Calculations on ScAgTe2 [P-42_1m] with DFT (LDA) yield an enthalpy of formation of -0.79 eV per atom.
With HSEsol, we obtain for IrRhPt10 [I4/mmm] (at 4.5 GPa) a DOS within ~0.4 eV of EF of 1.068 states/eV per atom.
With HISS, we obtain for HfCuRhIn [F-43m] a V/N of 16.5 Å^3/atom.
Calculations on Rb2RuO2Cl4 [I4/mmm] (on the lattice of Cs2RuO2Cl4) with hybrid DFT (HSE06) yield a calculated energy gap of 3.09 eV.
With PET-MAD-S 1.6 (machine-learned potential), we obtain for K2CaCdBiSb [I2_12_12_1] an enthalpy of formation of -0.76 eV per atom.
With DFT (r2SCAN), we obtain for AgTi [Cmme] (on the lattice of MgTi) a bulk resistivity at room temperature of 56.0 μΩ cm.
Calculations on Hf3ZrC2S2 [P3m1] with MACE-MPA-0 (machine-learned potential) (remark: without LO-TO splitting) yield a top zone-centre optical mode of 471 cm^-1.
Calculations on W3V [P4/mmm] with DFT-PBEsol yield a bulk modulus B0 of 297 GPa.
Calculations on GeCu2O4 [Fddd] with HISS yield a calculated energy gap of 4.34 eV.
With r²SCAN+D3(BJ), we obtain for IrBiSe [P213] an enthalpy of formation of -0.34 eV per atom.
Calculations on CuNiO2 [C2/m] (+0.5% biaxial strain in the (001) plane) with hybrid DFT (HSE06) (remark: doubtful) yield a net spin moment of 0.25 μB/atom.
Calculations on Mg3AlB8 [P6/mmm] with MACE-MPA-0 (machine-learned potential) yield a bulk modulus B0 of 185 GPa.
With DFT (r2SCAN), we obtain for HfPdNiGa [F-43m] a DOS within ~0.2 eV of EF of 0.598 states/eV per atom and an average vF of 4.171 10⁵ m/s.
Calculations on AuGa5Te8 [P-42m] with r²SCAN+rVV10 (remark: doubtful: it includes the strain energy of another functional's geometry) yield an enthalpy of formation of -0.33 eV per atom.
Calculations on AlSb [P42/mnm] with DFT (LDA) (remark: without LO-TO splitting) yield a top zone-centre optical mode of 334 cm^-1. Experimentally, AlSb (F-43m) has a highest zone-centre phonon of 319 cm⁻¹ (infrared reststrahlen reflectivity).
With optB88-vdW, we obtain for SrAuCuSi2 [I-4m2] (-0.8% uniaxial strain along [001]) a DOS within ~0.2 eV of EF of 0.320 states/eV per atom, a strain energy Es of 0.433 meV atom⁻¹ and a uniaxial stress (tension positive) of -0.880 GPa.